First-principles data

Compound; Space group; Theory; Remark; Volume [Å³ per atom]; measured
cubic Ba2HfZrO6; Fm-3m, cubic; PET-OMat-S (machine-learned potential); -; 15; -
hexagonal PdTe; -; GGA-PBEsol; -; 21; volume = 21.17 Å³/atom (diffraction)
cubic MoSe2; Pa-3, cubic; GGA-PBEsol; -; 20; -
alpha-cristobalite AlPO4; -; PET-OMAD-S (machine-learned potential); -; 15; AlPO4 (P3121): volume = 12.89 Å³/atom (diffraction)
chalcopyrite AgGaS2; -; SevenNet-l3i5+D3(BJ) (machine-learned potential); -; 21; volume = 21.30 Å³/atom (diffraction)
orthorhombic MoGa2SbO8; Cmmm, orthorhombic; r²SCAN; not the ground state; 11; -
monoclinic Nb5W; C2/m, monoclinic; GGA-PBEsol; -; 17; -
WCr; Imma; PET-OMat-S (machine-learned potential); -; 14; -
SrAuP; P-6m2; r²SCAN; -; 23; -
TiPtGa; P63/mmc; PET-MAD-S 1.6 (machine-learned potential); -; 15; -
tetragonal BaIr4Si4; I4/m, tetragonal; GGA-PBEsol; -; 17; -
güggenite (MgCu2O3); -; GGA-PBEsol; -; 10; volume = 9.94 Å³/atom (diffraction)
monoclinic AgAuCl4; C2/c, monoclinic; rVV10; -; 24; volume = 24.88 Å³/atom (diffraction)
monoclinic Hf4Ni3Au; Pm, monoclinic; GGA-PBEsol; -; 17; -
CsRbNiBi2; Cmcm; r²SCAN; -; 38; -
monoclinic PbCd2SeTe2; Cm, monoclinic; PET-OMat-S+D3(BJ) (machine-learned potential); -; 36; -